crystal, symmetry, theory, remark, volume [Å³/atom], experiment
tetragonal Hf2Rh2Au, P4/mbm, PBEsol, -, 17.3, -
rhombohedral Rh3Ga2S2, R-3m, r2SCAN, -, 15.9, -
Ru4RhAl5, P4/mmm, PBEsol, -, 13.2, -
monoclinic MgAgInSeS2, Cm, PBEsol, -, 24.5, -
monoclinic Ta2TiO6, Cm, PBEsol, -, 11.3, -
orthorhombic Ni3Pd3AgBi, Amm2, r2SCAN, -, 14.7, -
monoclinic Ca2AuZn3, Cm, r2SCAN, -, 21.0, -
monoclinic SrLuF5, C2/c, SevenNet-0 (machine-learned potential), -, 13.5, -
Sc5SbSe5, C2/m, r2SCAN, -, 23.0, -
trigonal Ta3W4Mo2, P-3m1, EAM (force field), -, 16.4, -
HfZrNi2GaSb, Fdd2, HSE06, -, 17.7, -
MoWGa4Sb2O16, Immm, PBEsol, -, 10.9, -
hexagonal NbCo2, P6_3/mmc, PBEsol, -, 12.3, NbCo2 (Fd-3m): volume 12.95 Å³/atom (diffraction)
monoclinic potassium sulfhydrate (KHS), Cc, MACE-MPA-0 (machine-learned potential), -, 30.0, -
orthorhombic Ga5N2P2As, Imm2, HSE06, -, 16.7, -
hexagonal HfMn5O6, P-6, HSE06, not the ground state, 12.0, -
rhombohedral Pt3Ti2NiAl9, R3, LDA, -, 16.1, -
tetragonal BSi2P, I-42d, PBEsol+D3, -, 15.0, -
Ca8MgZn5, Amm2, MACE-MPA-0 (machine-learned potential), -, 28.8, -
HfUN2, P4/mmm, r2SCAN, -, 12.9, -
orthorhombic CSi3, Pmmn, MACE-MPA-0 (machine-learned potential), doubtful: it relaxed to a cell whose proportions differ from the given one's by over 8%, 14.5, -
orthorhombic SrInGaS4, I222, PBEsol, -, 24.0, -
Mg3PtPd, Cmcm, r2SCAN, -, 16.7, -
orthorhombic BaSr2Ag12, Fmmm, MACE-MPA-0 (machine-learned potential), -, 24.8, -